Computed values

crystal & space group & case & functional & remark & result & experiment \\
\hline
C15H16AgN3O3S & P-1 & (100) surface, ending in H (out of CH3S) over half a plane of H, C, half a plane of H, CH2S (out of CH3S) and C, from the bulk band edges & r²SCAN+rVV10 & - & VBM depth below vacuum 5.0 eV & - \\
YPd₂Ga₃(0001) & P6/mmm & top layer a half-occupied layer of Ga, then YPd₂ & r²SCAN & - & workfunction 4.3 eV & - \\
Sc₃Hf₂Si₄(110) & P4₁2₁2 & top layer Sc₅Si₄, then 2 Si & r²SCAN & - & direction-averaged surface stress (tensile positive) 1.0 N/m & - \\
CaAu₃Al₇(101̄1) & R3̄c & top layer a half-occupied layer of AuAl, then Al & r²SCAN & - & surface energy σ 1.3 J/m2 & - \\
BaSiF₆ & R3̄m & P-on-Si substitution, in the growth regime where the defect forms most readily & r²SCAN with HSE06 band edges & - & formation energy for E_F in the middle of the band gap 0.15 eV & - \\
InP & - & Cd-on-In substitution adjacent to a vacancy on the P sublattice & r²SCAN & - & metastable (+/2+) thermodynamic transition level above the valence band edge 0.38 eV; metastable (0/+) thermodynamic transition level above the valence band edge 0.00 eV & - \\
Na₃SbO₃ & I4̄3m & C-on-O substitution & r²SCAN with HSE06 band edges & - & emission bandwidth at room temperature for hole capture by a center of charge 0 0.44 eV & - \\
Bi₂Se₂S & R3m & vanadium-on-Bi substitution, 3a (0, 0, 0.2) & r²SCAN+rVV10 with HSE06 band edges & - & emission FWHM at room temperature for electron capture in charge state +1 0.31 eV & - \\
tetragonal YPO₄(110) & - & top layer 2 O, then YP & r²SCAN & - & filled surface-state position with respect to the VB maximum 0.45 eV; offset of the empty surface band minimum below the bulk CBM 0.58 eV; direction-averaged surface stress (tensile positive) 2.0 N/m & - \\
Ba₂PdO₃ & Immm & - & r²SCAN & - & volume 18 Å³/atom & volume = 17.39 Å³/atom (diffraction) \\
CrB-type VB & - & isolated Co solute atom & r²SCAN & it replaces V; with a chemical potential of -1.21 eV for the replaced atom & solution energy E_sol (elemental solute reference) 1.01 eV & - \\
LiSi₂N₃ & Cmc2₁ & native Si interstitial & r²SCAN with HSE06 band edges & - & number of singly occupied orbitals in the -2 charge state 0.00; number of singly occupied orbitals in the -3 charge state 1 & - \\